Computed values

## tetragonal AgBeCuGeS₄ [I-4]
HSE06 hybrid DFT results
calculated electronic band gap: 2.6 eV

## LiCa7Mg16F48 [P2]
r²SCAN0 results
calculated electronic band gap: 4.7 eV

## Ca3MgTe4 [Pm-3m]
HSE06 with spin-orbit coupling results
calculated electronic band gap: 0.7 eV

## hexagonal Cu₃Li [P6₃/mmc]
DFT (PBEsol) results
calculated electronic band gap: 0.0 eV

## monoclinic strontium gallate [P2₁/c]
HSE06 hybrid DFT results
calculated electronic band gap: 4.9 eV
lab value: SrGa2O4 (phase not stated): optical gap = 4.7 eV (optical absorption)

## rhombohedral Li₂Mo₃S₄ [R-3]
HSE06 hybrid DFT results
calculated electronic band gap: 2.2 eV

## T′-phase lanthanum cuprate
r2SCAN meta-GGA results
calculated electronic band gap: 0.2 eV

## monoclinic O₁₉PbTa₇ [C2]
HSE06 hybrid DFT results
calculated electronic band gap: 2.0 eV

## tetragonal Ba₂Cl₂H₄Sr [I4/mmm]
DD-RSH-CAM with spin-orbit coupling results
calculated electronic band gap: 4.9 eV

## trigonal AlGeTe [P-3m1]
DD-r²SCANH with spin-orbit coupling results
calculated electronic band gap: 1.4 eV

## GdVSb17As5S36 [P1]
HSE06 hybrid DFT results
calculated electronic band gap: 2.0 eV

## tetragonal O₄PoSi [I4₁/amd]
DD-RSH-CAM with spin-orbit coupling results
calculated electronic band gap: 5.0 eV

## tetragonal calcium pyrovanadate [P4₁2₁2]
HSE06 hybrid DFT results
calculated electronic band gap: 4.8 eV
lab value: Ca2V2O7 (P-1): band gap = 2.67 eV (powder, UV-visible absorption edge)

## tetragonal MgTe₃Zn₂ [I-4m2]
DD-RSH-CAM with spin-orbit coupling results
calculated electronic band gap: 2.7 eV

## trigonal Cr₃S₁₆Ta₉ [P-3m1]
HSE06 hybrid DFT results
calculated electronic band gap: 0.0 eV

## trigonal B₃In₂O₉Sc [P-3c1]
HSE06 hybrid DFT results
calculated electronic band gap: 5.4 eV